Compound, Symmetry, System, Theory, Remark, Volume [Å³/atom], experimental value
InGa2AlP4, Cm, -, LDA, -, 21, -
tetragonal barium titanium oxide, -, -1.5% biaxial strain in the (100) plane, LAK, -, 13, unstrained BaTiO3 (P4mm): volume = 12.86 Å³/atom (diffraction)
zinc chromite, Fd-3m, +2.4% biaxial strain in the (001) plane, rigid-ion Morse (force field), not the ground state, 11, "unstrained ZnCr2O4 (Fd-3m): volume = 10.32 Å³/atom (298 K, diffraction)"
HfNbSe4, P-4m2, -, MACE-MPA-0 (machine-learned potential), -, 23, -
anhydrous calcium sulfate, F-43m, at 2 GPa, PBEsol+D3, -, 24, CaSO4 (Cmcm) at ambient pressure: volume = 12.63 Å³/atom (diffraction)
tetragonal silicon(IV) sulfide, I-42d, -, PBE, -, 23, volume = 21.34 Å³/atom (diffraction)
W3Ta3PtAg, Pmmm, -, r2SCAN, -, 17, -
Li2Ba2Cd3Sn3, Cm, -0.75% biaxial strain in the (100) plane, PET-OMAD-S (machine-learned potential), -, 26, -
Pb4CdS4Se, Cm, -, PBEsol, -, 25, -
In2GaAlO6, R3, +1% biaxial strain in the (0001) plane, RPBE, -, 12, -
Ge3C, P2/m, -, PBE, -, 18, -
FeC2N2Te2, C2/m, -, LDA, -, 17, -
aurous oxide in the cuprite structure, -, -, PET-OMAD-S+D3(BJ) (machine-learned potential), -, 17, -
TiV, P-6m2, -, PBE, -, 15, -
gamma-elemental iron, -, -, r2SCAN, -, 12, volume = 11.58 Å³/atom (diffraction)
MgZnCd2O4, Cmc21, -3.6% biaxial strain in the (010) plane, CHGNet 0.3.0 (machine-learned potential), -, 14, -